Computed values

Calculations on a S-on-N substitution (S_N) in γ-germanium(IV) nitride (at the chemical potentials of the host's decomposition phases) with r²SCAN with HSE06 band edges (remark: further charges may be stable) yield an energy of defect formation with the Fermi level at the gap centre of 2.72 eV.

With r²SCAN+rVV10, we obtain for BaSrPt (space group C2/m) an E_exf of 36.3 meV/Å², an energy of exfoliation of 207 meV/atom, a density of states D(E_F) of the free-standing layer of 0.86 per eV per atom, a monolayer WF of 2.64 eV and a net magnetisation M of the isolated layer of 0.24 μB per formula unit.

With r²SCAN+rVV10 with HSE06 band edges, we obtain for interstitial S in Li3TlTiS4 (space group P-43m) a (2+/+) CTL above the VBM of 0.55 eV, a (2+/+) CTL below the CBM of 3.06 eV, a (+/0) CTL above the VBM of 0.60 eV, a (+/0) CTL below the CBM of 3.00 eV, a (0/2−) CTL above the VBM of 2.84 eV and a (0/2−) CTL below the CBM of 0.76 eV.

With r²SCAN, we obtain for the (1 1 0) facet of kesterite ZnAg2GeS4 (a half-occupied layer of AgZn termination above S) a surface energy per unit area of 0.56 J/m^2.

With r²SCAN with HSE06 band edges, we obtain for a vacancy on the Mg sublattice (V_Mg) in MgLi2Si (space group P-43m) (Wyckoff position 3c at (0, 0.5, 0.5)) a (0/−) CTL above the VBM of 0.01 eV, a (0/−) CTL below the CBM of 0.49 eV, a (−/2−) CTL above the VBM of 0.02 eV and a (−/2−) CTL below the CBM of 0.47 eV.

With r²SCAN, we obtain for an isolated Mo impurity in platinum manganese (space group P4/mmm) (remark: it replaces Mn) an enthalpy of dissolution per solute atom at saturation of 0.68 eV, a misfit volume ΔV of 2.6 Å³ per solute atom and an impurity magnetic moment of 1.8 μ_B.

Calculations on the (0001) facet of O3-sodium titanium disulfide (a half-occupied layer of Na termination above S) with r²SCAN yield a magnetization integrated within the sphere around each topmost Ti atom of 0.72 μ_B.

Calculations on Sn3In4O12 (space group P1) with r²SCAN yield a theoretical minimum direct band gap with spin-orbit coupling of 1.82 eV. Measurements on Sn3In4O12 (alloy, R-3) find an optical gap of 3.8 eV (film, UV absorption edge).

With r²SCAN with HSE06 band edges, we obtain for a N-on-O substitution (N_O) in ordered In0.5Ga1.5O3 (space group Cm) (2a site (0.31, 0, 0.41), most favorable growth conditions for the defect) (remark: The perfect crystal gains by a distortion that a defect or a carrier set off in another calculation, so it is probably unstable at 0 K, and these numbers are for the undistorted form) a formation energy at the VBM for charge state 0 of 2.70 eV and a formation energy at the VBM for charge state -1 of 3.90 eV.

With r²SCAN with HSE06 band edges, we obtain for a F-on-O substitution (F_O) in V3AlO9 (space group C2/c) (8f lattice site located at 0.17, 0.04, 0.85) (remark: further charges may be stable) a number of singly occupied orbitals in the +1 charge state of 0.00 and a number of singly occupied orbitals in the 0 charge state of 1.

Calculations on Al and Ga on each other's sites in GaAl2P3 (space group Cc) (charge: 0) with r²SCAN yield a total energy change on exchanging the positions of two nearby atoms of -0.01 eV.

Calculations on a N-on-O substitution (N_O) in Tm4O7BCl (space group P21/c) (on the 4e position, fractional coordinates 0.27, 0.11, 0.96) with DD-RSH-CAM (remark: 4f levels left out) yield a (0/−) CTL above the VBM of 3.61 eV and a (0/−) CTL below the CBM of 4.46 eV.

With r²SCAN, we obtain for CuAu-ordered GaAlN2 (space group P-4m2) an enthalpy of formation of -1.13 eV/atom.

Calculations on SnTe2S6 (space group C2/m) with r²SCAN+rVV10 yield an E_exf of 16.9 meV/Å², an energy of exfoliation of 70 meV/atom and a monolayer ionization energy of 6.09 eV.

With r²SCAN, we obtain for the (1 0 1) facet of β-cadmium diphosphide (space group P43212) (CdP termination above P) a theoretical surface gap of 0.00 eV.

With HSE06, we obtain for an Al–vacancy defect pair (Al_Sc–V_Sc) in bixbyite scandium(III) oxide a metastable (0/−) CTL above the VBM of 2.09 eV, a metastable (0/−) CTL below the CBM of 3.61 eV, a metastable (−/2−) CTL above the VBM of 2.00 eV, a metastable (−/2−) CTL below the CBM of 3.70 eV, a metastable (2−/3−) CTL above the VBM of 1.83 eV and a metastable (2−/3−) CTL below the CBM of 3.87 eV.